Calculated properties

CaSn2F6 [Cmc21]
functional: r²SCAN+rVV10
average volume per atom: 15.6 Å^3/atom
experimental value: CaSn2F6 (P-1): volume = 16.73 Å³/atom (diffraction)

CsSnSb [Pnma]
functional: r²SCAN+rVV10
average volume per atom: 44.4 Å^3/atom

LiInSi2As4 [Pc, No. 7]
functional: r²SCAN+rVV10
average volume per atom: 22.8 Å^3/atom

AlGeO3 [P-31m, No. 162]
functional: r²SCAN+rVV10
average volume per atom: 11.6 Å^3/atom